formula  symmetry  system  functional  remark  result  expt.
Ba2MgBi2  Cmc21, No. 36  -  r2SCAN+rVV10 and r2SCAN  -  stiffness matrix element C44 13.3 GPa; stiffness matrix element C55 23.5 GPa; stiffness matrix element C66 25.8 GPa  -
Mg2Pt3O8  C2/m, No. 12  at 600 kelvin  DFT (r2SCAN)  -  frequency below which phonons contribute 50% of κ_L in 100 nm grains 90 cm^-1; frequency below which phonons contribute 90% of κ_L in 100 nm grains 191 cm^-1  -
CaSn2F6  P-1  electrons  r2SCAN with spin–orbit coupling  -  max. power factor/τ (T = 300 K) 8.6 ×10¹⁰ W/(m K² s); max. power factor/τ (T = 600 K) 22 ×10¹⁰ W/(m K² s); max. power factor/τ (T = 900 K) 33 ×10¹⁰ W/(m K² s)  -
Mg6SnO8  Fm-3m  at 600 K  DFT (r2SCAN)  -  median free path ℓ of the phonons that carry heat 23 nm; median group velocity of heat-carrying phonons 4.6 km s⁻¹; median relaxation time of heat-carrying phonons 3.5 ps  -
anatase TiO2  I41/amd  at 300 K  DFT (r2SCAN)  -  lattice component of thermal conductivity (κ_l) 9.9 W/(m·K); κ_L (isotopically pure) 9.9 W/(m·K); phonon thermal conductivity κ_ph in grains of size 100 nm 7.2 W/(m·K); lattice contribution to the thermal diffusivity 3.7 mm²/s; isochoric volumetric heat capacity 2.69 MJ/(m³ K); specific-heat-weighted anharmonic phonon linewidth in percent of frequency 3.9  TiO2 (anatase, I41/amd): thermal conductivity 5.7 W/(m K) (300 nm polycrystalline sputtered film, through-thickness, electrical conductivity below 3 S/m, pulsed light heating thermoreflectance)
Gd4Al4O11  Pm  -  DFT (r2SCAN)  -  c_v at 298 K 0.387 J g⁻¹ K⁻¹  -
La5Ta2O12  C2/m, No. 12  -  DFT (r2SCAN)  -  root-mean-square displacement of La along one axis at 0 K 0.032 Å; root-mean-square displacement of Ta along one axis at 0 K 0.028 Å; root-mean-square displacement of O along one axis at 0 K 0.057 Å  -
antifluorite K2PtBr6  -  p-type transport  r2SCAN with spin–orbit coupling  The undoped crystal's own electrons and holes change the coefficient by 10 μV/K or more up to 10¹⁸ per cm³ at 900 K, and the second set's often at heavier doping and lower temperature too. Those values hang on the gap, and on giving electrons and holes the same relaxation time. r2SCAN usually makes a gap too narrow. HSE06 gives these bands a gap of 1.94 eV  max. power factor/τ (T = 300 K) 21 ×10¹⁰ W/(m K² s); max. power factor/τ (T = 600 K) 40 ×10¹⁰ W/(m K² s); max. power factor/τ (T = 900 K) 47 ×10¹⁰ W/(m K² s)  -
BaS2  I4/mcm  -  r2SCAN+rVV10  without LO-TO splitting  highest phonon wavenumber at q = 0 (without LO–TO splitting) 484 cm^-1  BaS2 (C2/c): highest zone-centre phonon 474 cm⁻¹ (nanostructure, Raman)
OsO3F2  P21/c  -  hybrid DFT (HSE06)  -  ion-clamped dielectric constant 3.10; refractive index n 1.76; n_max − n_min 0.135; optical reflectivity at photon energies below E_g 0.076; electronic polarizability 7.49 Å³ per formula unit  -
Rb3Au3Sb2  R-3m, No. 166  -  r2SCAN with spin–orbit coupling  The undoped crystal's own electrons and holes change the coefficient by 10 μV/K or more up to 10¹⁸ per cm³ at 900 K, and the second set's often at heavier doping and lower temperature too. Those values hang on the gap, and on giving electrons and holes the same relaxation time. r2SCAN usually makes a gap too narrow. HSE06 gives these bands a gap of 1.46 eV  S (undoped, 900 K) -317 uV/K  -
CaMg2TeO6  R3, No. 146  at 300 kelvin  DFT (r2SCAN)  -  wavenumber below which vibrational modes carry 50% of the heat current 75 cm^-1; wavenumber below which vibrational modes carry 90% of the heat current 183 cm^-1  -
BaAl(BO3)F2  P63/m  at 600 K  DFT (r2SCAN)  -  median free path ℓ of the phonons that carry heat 5.0 nm; median group velocity of heat-carrying phonons 2.5 km s⁻¹; median relaxation time of heat-carrying phonons 2.2 ps  -
Bi4O3(BO3)2  P21/c, No. 14  -  DFT (r2SCAN)  -  c_v at 298 K 0.275 J g⁻¹ K⁻¹  -
Y2Rh3Ga  R-3m, No. 166  -  DFT (r2SCAN)  -  Drude plasma frequency 3.9 eV; rms electron speed at E_F 0.48 ×10⁶ m/s; D(E_F) including both spins 0.44 per eV per atom; λ 0.34; λ_tr 0.34; energy below which phonons contribute 50% of the transport coupling constant λ_tr 13 meV  -
BaCu2GeSeS3  P1  -  DFT (r2SCAN)  signs depend on the cell's orientation  second harmonic generation (SHG) coefficient d11 -42.4 pm/V; second harmonic generation (SHG) coefficient d23 37.7 pm/V; second harmonic generation (SHG) coefficient d12 15.2 pm/V; second harmonic generation (SHG) coefficient d32 13.8 pm/V; second harmonic generation (SHG) coefficient d13 13.7 pm/V; second harmonic generation (SHG) coefficient d16 -11.9 pm/V  -